Calculated properties

Task: estimate the r²SCAN+rVV10 result for V2O5 (C2/m).
Answer: average volume per atom 12.3 Å^3/atom
In the lab, V2O5 (C2/m) shows a volume of 12.42 Å³/atom (diffraction).

Task: estimate the r2SCAN result for ZrVZn (Imma).
Answer: average volume per atom 17.1 Å^3/atom

Task: estimate the r²SCAN+U result for Sr2YCoO5 (P4/mmm).
Answer: average volume per atom 13.6 Å^3/atom

Q: What does r2SCAN give for NbV2In (Fm-3m)?
A: The average volume per atom is 16.9 Å^3/atom.

Q: What does r2SCAN give for K4Ba4Ti3SnRu4O24 (P-43m)?
A: The average volume per atom is 12.5 Å^3/atom.

Q: What does r²SCAN+U give for CuNb2F12 (P-1)?
A: The average volume per atom is 13.9 Å^3/atom.

Q: What does r²SCAN+U give for LuCuO3 (Pbcm)?
A: The average volume per atom is 11.6 Å^3/atom.

Q: What does HSE06 give for NaCaBiO4 (Imma)?
A: The average volume per atom is 15.6 Å^3/atom.

Q: What does r²SCAN+rVV10 give for NbRuWTe6 (Pmn2_1)?
A: The average volume per atom is 25.9 Å^3/atom.

Task: estimate the r²SCAN+U result for FeMoO4 (P2_1).
Answer: average volume per atom 10.8 Å^3/atom

Task: estimate the r²SCAN+rVV10 result for TiMn3RuP4 (Pnma).
Answer: average volume per atom 14.3 Å^3/atom

Task: estimate the r²SCAN+rVV10 result for YMoSbO7 (P2/c).
Answer: average volume per atom 15.2 Å^3/atom

Q: What does r2SCAN give for MnGaB (I4/mmm)?
A: The average volume per atom is 11.6 Å^3/atom.

Q: What does r²SCAN+rVV10 give for VSbP (Pmma)?
A: The average volume per atom is 19.4 Å^3/atom.

Q: What does r2SCAN give for Mn2Fe2Ir2AlB2 (Cmmm)?
A: The average volume per atom is 11.2 Å^3/atom.

Q: What does r²SCAN+rVV10 give for In2SnO5 (P-1)?
A: The average volume per atom is 12.5 Å^3/atom.